- α-Sb5O7I: HSE06, corrected for spin-orbit coupling calculated band gap 3.45 eV [lab value: optical gap 3.3 eV (2MC, single crystal, 298 K, optical absorption edge)]
- Al14 Ca12 O33 (I-4): HSEsol calculated band gap 3.27 eV [lab value: Al14 Ca12 O33 (I-43d): band gap 7.0 eV (stoichiometric insulating C12A7, approximate)]
- tistarite (Ti2O3): r²SCAN0 calculated band gap 2.77 eV [lab value: band gap 0.2 eV (corundum, 298 K)]
- Bi3 Cl1 O4 (C2/c): HSE06, corrected for spin-orbit coupling calculated band gap 3.44 eV [lab value: optical gap 2.79 eV (at an unstated temperature, on a powder)]
- CaC2 (I4/mmm): r²SCAN-L calculated band gap 1.48 eV
- SrSn2Se4 (Fdd2), on the r2SCAN+rVV10 structure: HISS (remark: it relaxed far from the starting structure) calculated band gap 2.12 eV
- In1 P1, geometry: r2SCAN-rVV10: HLE17 calculated band gap 0.98 eV [lab value: band gap 1.35 eV (300 K)]
- Ba1 Cu1 F1 S1 (P4/nmm): HSE calculated band gap 2.83 eV [lab value: band gap 3.2 eV (P4/nmm, 298 K, bulk, undoped)]
- TaCl5 (C2/m): r²SCAN0 calculated band gap 5.04 eV
- alpha-NbO2 (I41/a): PBE0 calculated band gap 2.20 eV [lab value: band gap 0.88 eV]
- B1 SrTe, geometry: r2SCAN-rVV10: TASK calculated band gap 3.08 eV [lab value: smallest direct gap 3.6 eV (optical spectroscopy)]
- Eu1 Ge1 K1 S4 (P2_1): revPBE calculated band gap 0.00 eV [lab value: band gap 1.71 eV (monoclinic)]